## GaN₂Y (110) surface (Pmc2₁, orthorhombic)
r²SCAN results
ionization potential: 3.7 eV

## P₂Se₆TlY (P2₁, monoclinic)
AMSET without the carriers' screening of phonons (r2SCAN's bands fitted to HSE06's, with spin-orbit coupling) results
share of polar phonons in the pure crystal's scattering of holes at 600 K: 94 %
ratio of the best axis's peak power factor with holes at 600 K by AMSET to the worst axis's at that doping: 3.7
peak power factor with holes at 600 K by AMSET along the best axis: 4.6 μW/(cm K²)
conductivity with 10¹⁹ holes per cm³ at 600 K by AMSET: 7 S/cm
mobility with 10¹⁹ holes per cm³ at 600 K by AMSET: 5 cm²/(V s)

## CaGaP (Pna2₁, orthorhombic)
r²SCAN results
volume: 22 Å³/atom

## Li2CdI4 (I-42m)
r2SCAN+rVV10 results
formation energy: -1.1 eV/atom

## MnRu₃Ti₄ (P4/mmm, tetragonal)
r2SCAN, with independent particles results
film's extinction coefficient k at 365 nm: 3.55
film's refractive index n at 365 nm: 3.60

## breyite (calcium metasilicate)
r²SCAN results
remark: or more
hole mass in the heaviest direction: 50 mₑ

## Al₂InP₃ (Cmc2₁, orthorhombic)
HSE results
magnetic moment: 0.0 μB/atom

## calcium hexafluorotitanate (Fm3̄m, cubic)
r²SCAN results
volume: 17 Å³/atom
expt.: CaTiF6 (R-3m): volume 16.99 Å³/atom (diffraction)

## CuHg2Te3 (Imm2)
G0W0 from r2SCAN results
lifetime of electrons at 2 eV by G0W0: 11.8 fs
inelastic mean free path of electrons at 2 eV by G0W0: 6.1 nm
inelastic mean free path of electrons at 5 eV by G0W0: 1.75 nm
lifetime of holes at 2 eV by G0W0: 1.9 fs
inelastic mean free path of holes at 2 eV by G0W0: 0.5 nm

## AuO₆Sr₂Ta (P2₁/m, monoclinic)
HSE06 with spin-orbit coupling where it matters, averaged at 300 K, over all directions results
mean hole mass in HSE06: 6.55 mₑ

## Ca₂Ge₃O₈ (C2/m, monoclinic), temperature: 300, mass of: Ge, mass: 47.9
Boltzmann equation in r2SCAN, with Ge's mass set to 47.9 results
share of the lattice thermal conductivity that is tunnelling between modes at 300 K by the Boltzmann equation in r2SCAN, with one element's mass changed: 6.88 %
share of the heat-carrying phonons' scattering that is by four-phonon collisions at 300 K by the Boltzmann equation in r2SCAN, with one element's mass changed: 6.5 %
free path beyond which half of the heat is carried at 300 K by the Boltzmann equation in r2SCAN, with one element's mass changed: 37.5 nm
lattice thermal conductivity along a at 300 K by the Boltzmann equation in r2SCAN, with one element's mass changed: 7.75 W/(m K)
lattice thermal conductivity along b at 300 K by the Boltzmann equation in r2SCAN, with one element's mass changed: 6.27 W/(m K)
lattice thermal conductivity along c at 300 K by the Boltzmann equation in r2SCAN, with one element's mass changed: 10.42 W/(m K)

## rock-salt tin(II) telluride (110) surface
r2SCAN+rVV10 results
surface energy: 0.4 J/m2